Simulation summary

TaWMoSi6 in Fmm2, (100) surface, 6.8 Å film / PET-MAD-S 1.6 (machine-learned potential) / surface energy 2.21 J/m²
SnSiO4 in Cmmm / DFT (r2SCAN) / lattice constant a 6.254 Å / lattice constant b 6.427 Å / lattice constant c 2.950 Å
Se2Ta in P63/mmc, #194, sheet, 2 layers / optB88-vdW / cleavage energy 0.42 J/m²
Cs2F6Hf in P-3, #147, neutral Cs vacancy, 27-atom cell, from the pure elements / DFT-PBEsol / formation energy 7.15 eV
ordered Mg0.25Cd0.5Zn0.25Se in P1, #1, Bi on the Cd site (site 2 of 2), 1 in 8 / SCAN (remark: doubtful) / net spin moment of the cell 0.948 μB
Hf2Ti2CN3 in R-3m, P substituting for N (next to 3 Hf and 3 Ti), 16.7% P / DFT-PBEsol / density of states within about 0.4 eV of the Fermi level 0.325 states/eV per atom
C3Ge2Si5 in C2, #5, (1 0 0) surface plane, 15.3 Å film / DFT (LDA) (remark: doubtful: it includes the strain energy of another functional's geometry) / surface energy 1.99 J/m²
MgGeN2 in P3m1 / LAK / calculated widest gap near the Fermi level 0.917 eV / calculated gap between filled and empty levels 0.917 eV [measured: MgGeN2 (Pna21): band gap 4.28 eV (film, optical transmittance)]
WC-type NNb, (11-20) surface plane, 5.8 Å film / DFT-PBEsol (remark: doubtful: it includes the strain energy of another functional's geometry) / surface energy 3.32 J/m²
ordered Sn0.25Si0.5Ge0.25O2 in P-1, #2 / DFT-PBE / hole mass (harmonic mean over directions) 1.412 m_e / energy of mixing from SnGe3O8 and SnSi3O8 in the C2/m structure 1.849 meV/atom
hexagonal close-packed Pb, (0001) surface plane, 8.7 Å film / DFT (r2SCAN) (remark: doubtful: it includes the strain energy of another functional's geometry) / surface energy 0.36 J/m² [measured: Pb (fcc, Fm-3m): mean surface energy 0.61 J/m² (best value, extrapolated to 0 K)]
beta-GaSe in P63/mmc, sheet, 1 layer / r²SCAN+D3(BJ) / mean electron effective mass 0.17 electron masses